## CoAl3 (space group Pm-3m, no. 221), -2.4% uniaxial strain along [111]
PBEsol results
lowest optical-branch frequency at the BZ center (negative for an imaginary mode): 141.8 cm^-1

## CoAgAl2 (space group P4/mmm, no. 123), +2% uniaxial strain along [001], other dimensions held
r2SCAN results
lowest optical-branch frequency at the BZ center (negative for an imaginary mode): 82.83 cm^-1

## NaAgFe2O3 (space group P212121, no. 19)
r2SCAN results
maximum spin magnetic moment on a single atom: 3.610 μB

## TlMnF3 (thallium manganese fluoride) (space group Pm-3m, no. 221), +2.25% uniaxial strain along [001], other dimensions held
r2SCAN results
theoretical bandgap energy: 2.65 eV

## Al4TeSeS2, isolated sheet
HSE06@PBE results
theoretical bandgap energy: 2.21 eV

## InSc3O6 (space group Pm, no. 6)
PBEsol results
remark: doubtful
directionally averaged hole effective mass (harmonic mean): 1.266 m0

## HfZrO4 (space group Pc), +1.6% biaxial strain in the (001) plane, other dimensions held
PET-OMAD-S (machine-learned potential) results
total energy per atom referenced to zero strain: 8.816 meV atom⁻¹
mean in-plane stress (negative in compression): 7.924 GPa

## Cd2SSe (space group P-4m2, no. 115), P-4m2 order with 33% unlike pairs
Stillinger-Weber (force field) results
volume per atom: 26.2 Å³ per atom

## MoReSn2S8 (space group P3m1)
LDA results
remark: doubtful: it includes the strain energy of another functional's geometry
ΔE_f: -0.42 eV atom⁻¹

## HfTiN (space group Pmn21, no. 31), +3.6% uniaxial strain along [010]
r2SCAN results
remark: doubtful: the average over energy may be far from the value at the Fermi level itself, and can even change the other way
N(E) within ~0.2 eV of E_F: 0.446 states/eV per atom

## cubic barium titanate (space group Pm-3m, no. 221), +2% uniaxial strain along [111]
r2SCAN results
volume per atom: 13.0 Å³ per atom
measured: unstrained BaTiO3 (Pm-3m): volume 13.61 Å³/atom (diffraction)

## WMoS3Se (space group Cm, no. 8), +0.75% biaxial strain in the (100) plane
r2SCAN+rVV10 results
electron band mass: 0.57 m0